First-principles data

Crystal, Symmetry, System, measured, Method, Remark, Result
La3Bi2S, P-3m1, "(11-20) surface, 8.9 Å film", -, r²SCAN, -, mean distance to the nearest neighbour 3.051 Å; distance between the film's outermost nuclei 7.291 Å; shortest distance between two atoms 2.873 Å
MgSnC2O6, #148, "Ga on the C site, 1/14 substitution", -, AK13, -, net spin moment of the cell 1 μB; largest spin moment on one atom 0.139 μB
Ca2SnO4, Pbam, -, band gap = 5.05 eV, r²SCAN+D3(BJ), -, calculated widest gap near the Fermi level 3.582 eV; calculated gap between filled and empty levels 3.582 eV
ZrSeHI, #160, "nanosheet, 2-layer", -, LDA, doubtful, electron affinity 2.78 eV
magnesium dioxide (MgO2), #205, -, "MgO2 (Pa-3): optical gap = 4.41 eV (nanostructure, UV-Vis absorption)", DD-r²SCANH, -, calculated widest gap near the Fermi level 8.729 eV; calculated gap between filled and empty levels 8.729 eV
ZrTi2Ru3(110) surface, #123, film thickness 6.6 Å, -, r²SCAN, -, surface energy 2.55 J/m²
Ag2MnCr2S6, C2/m, "(010) surface, 15.4 Å film", -, HSE, -, ionization potential 5.76 eV
tantalum disilicide (TaSi2), #153, "Bi on the Si site, 1/18 substitution", -, HSE, -, density of states within about 0.4 eV of the Fermi level 0.244 states/eV per atom
Ti3Ga(111) surface, #221, film thickness 9.2 Å, -, GGA-PBEsol, -, calculated band gap 0.00 eV
Co5Pt3Ni6, #156, -, -, GGA-PBEsol, -, density of states within about 0.4 eV of the Fermi level 1.238 states/eV per atom; spin polarisation near the Fermi level -64.12 %; largest spin moment on one atom 1.841 μB
HfNbTe4, P-3m1, "neutral Hf-on-Nb antisite, 24-atom cell, from the pure elements", -, MACE-MPA-0 (machine-learned potential), doubtful: it includes the strain energy of another functional's geometry, defect formation energy -1.19 eV
BSe, R-3m, "sheet, 4 layers", -, rev-vdW-DF2, -, share of 589 nm light that the free film absorbs 0.000 %; share of 193 nm light that the free film absorbs 46.37 %
NbFe8Al3, P3m1, -, -, r²SCAN, -, density of states within about 0.4 eV of the Fermi level 0.636 states/eV per atom; spin polarisation near the Fermi level -12.74 %; largest spin moment on one atom 2.467 μB
Ti3FePd12, #187, -, -, MS0, "doubtful: the average over energy may be far from the value at the Fermi level itself, and can even change the other way", density of states within about 0.4 eV of the Fermi level 0.530 states/eV per atom; spin polarisation near the Fermi level -9.35 %
Ca5PdAg4, P4/mmm, "(101) surface, 3.5 Å film", -, GGA-PBEsol, -, surface energy 0.88 J/m²
Sr2AlGeP(010) surface, #11, film thickness 16.9 Å, -, r²SCAN, -, calculated band gap 0.61 eV